First-principles data

- Ba₃ZnAl₄ (Pmmn, orthorhombic), (120) facet: DFT (r2SCAN) surface energy σ 0.63 J/m2
- Sc₇In₈VSe₁₆ (C2/m, monoclinic): HSEsol crystallographic density Dx 5.47 g/cc, formation energy ΔEcp relative to the most competing phases 72 meV per atom
- paracostibite (CoSbS), (100) facet, non-spin-polarized: r²SCAN+rVV10 surface energy σ 1.34 J/m2
- Ag₂Zn₃F₈ (C2/m, monoclinic): DFT (r2SCAN) calculated minimum direct energy gap 2.05 eV
- CdIn2Te2Se2 (C2): HSE06+D3 calculated bandgap energy 1.58 eV
- CrVO4-type InVO₄, (011) facet: DFT (r2SCAN) r²SCAN adsorption energy of H₂O -1.24 eV
- DyNi2As2 (I4/mmm): DFT (PBEsol) atomic volume 15.5 A^3/atom
- Cs₂GeCl₆ (Fm3̄m, cubic): r²SCAN+rVV10 atomic volume 29.0 A^3/atom; vs measured: volume 29.56 Å³/atom (diffraction)